Computed values

compound & space group & system & experiment & functional & remark & result \\
\hline
Fe$_5$Ge & No. 164 & Mg interstitial ($\mathrm{Mg_{i}}$) & - & DFT-r2SCAN & with the framework broken & binding energy (BE) of one additional Mg atom -4.70 eV \\
Fe5Ir4 & I4/mmm & (301) surface & - & DFT-r2SCAN & - & E$_{surf}$ 2.11 J/m2 \\
tetragonal double perovskite GaSr$_2$SbO$_6$ & - & - & band gap = 3.83 eV (B-site ordered tetragonal double perovskite, powder, 300 K, diffuse reflectance) & an optimally tuned hybrid with spin-orbit coupling & - & calculated band gap E$_g$ 4.15 eV \\
NiAs-type MnSb & P63/mmc & (11-24) surface & - & DFT-r2SCAN & - & E$_{surf}$ 0.72 J/m2 \\
AlMg$_{14}$LiO$_{16}$ & No. 47 & - & - & DFT-r2SCAN & - & enthalpy of formation -2.95 eV per atom \\
(11$\bar{2}$3)-oriented Nb$_3$O surface & No. 167 & - & - & DFT-r2SCAN & - & E$_{surf}$ 1.79 J/m2 \\
(11$\bar{1}$)-oriented P$_4$O$_6$ surface & No. 11 & - & - & r2SCAN+rVV10 & - & E$_{surf}$ 0.14 J/m2 \\
Ni$_7$Fe$_5$ & No. 123 & - & - & DFT-r2SCAN & - & maximum local magnetic moment 3.14 μB; magnetisation μ$_{0M}$ 1.70 T; absolute DOS spin polarization at E$_F$ 49 %; E(lowest non-FM order) − E(FM) 45 meV per magnetic atom \\